DFT results

α-PbO2-type SnO2 (space group Pbcn) by rigid-ion Morse (force field) (remark: without LO-TO splitting) -> ω_max(Γ) 824 cm^-1 [experiment: SnO2 (rutile, P42/mnm): highest zone-centre phonon = 776 cm⁻¹ (B2g Raman)]
CdSe₂Zn (space group P3m1), at a pressure of 4 GPa by Stillinger-Weber (force field) (remark: without LO-TO splitting) -> ω_max(Γ) 337 cm^-1
Cd₂SeTe (space group P3m1), (0001)-plane biaxial strain: +0.75% by SevenNet-l3i5 (machine-learned potential) (remark: without LO-TO splitting) -> ω_max(Γ) 162 cm^-1
alpha-O₃W (space group P4/nmm), uniaxially strained by +3% along [110], zero transverse strain by DFT-PBE (remark: without LO-TO splitting) -> ω_max(Γ) 970 cm^-1
cubic AlN (space group F4̄3m), (111)-plane biaxial strain: +1% by DFT-PBEsol (remark: without LO-TO splitting) -> ω_max(Γ) 643 cm^-1 [experiment: AlN (F-43m): highest zone-centre phonon = 646 cm⁻¹ (film, infrared spectroscopic ellipsometry)]
hcp Sc by DFT-PBE (remark: without LO-TO splitting) -> ω_max(Γ) 227 cm^-1 [experiment: highest zone-centre phonon = 230.5 cm⁻¹ (inelastic neutron scattering)]
TaPt3 (space group Pm-3m) by DFT-r2SCAN (remark: without LO-TO splitting) -> ω_max(Γ) 159 cm^-1
ScBN2 (space group R3m) by DFT-PBEsol (remark: without LO-TO splitting) -> ω_max(Γ) 978 cm^-1
rock-salt NTi (space group Fm3̄m), (001)-plane biaxial strain: -0.75% by PBE+D3(BJ)-ATM (remark: without LO-TO splitting) -> ω_max(Γ) 555 cm^-1
Mo₂ScTa (space group P2/m) by DFT-PBE (remark: without LO-TO splitting) -> ω_max(Γ) 265 cm^-1
cubic perovskite O₃SrTi, shear strain of +0.75% between the [110] and [001] directions by CHGNet 0.3.0 (machine-learned potential) (remark: without LO-TO splitting) -> ω_max(Γ) 481 cm^-1 [experiment: unstrained O3SrTi (cubic perovskite, Pm-3m): highest zone-centre phonon = 546 cm⁻¹ (earlier experimental reports)]
HfSe₄Zr (space group I4̄m2) by DFT-PBEsol (remark: without LO-TO splitting) -> ω_max(Γ) 205 cm^-1